Calculated properties

* Ruddlesden–Popper Sr3Ti2O7 (I4/mmm): DFT (r2SCAN) ε_elec from r2SCAN 4.90 [experiment: electronic permittivity 4.7 (powder, infrared reflectivity fit)]
* BaTaNbSe4 (Pbcm): hybrid DFT (HSE06) ΔHf -1.37 eV/atom
* Hf2Co3Ni (R-3m): DFT (r2SCAN) B0 177 GPa
* MnCoAl2 (P4/mmm): DFT (r2SCAN) ΔHf -0.41 eV/atom
* AgZn7Al4 (P-3m1): DFT (r2SCAN) magnetic moment 0.00 μB per atom
* Os2TiAl (Fm-3m): DFT-PBEsol ΔHf -0.55 eV/atom
* Li4InGa3Te8 (P-4): r²SCAN+rVV10 with the gap of HSE06, with independent particles 248 nm k value of the film 1.57, film n at 248 nm 2.77
* Ti(SeO3)2 (Pa-3): DD-r²SCANH with spin-orbit coupling calculated E_gap 5.22 eV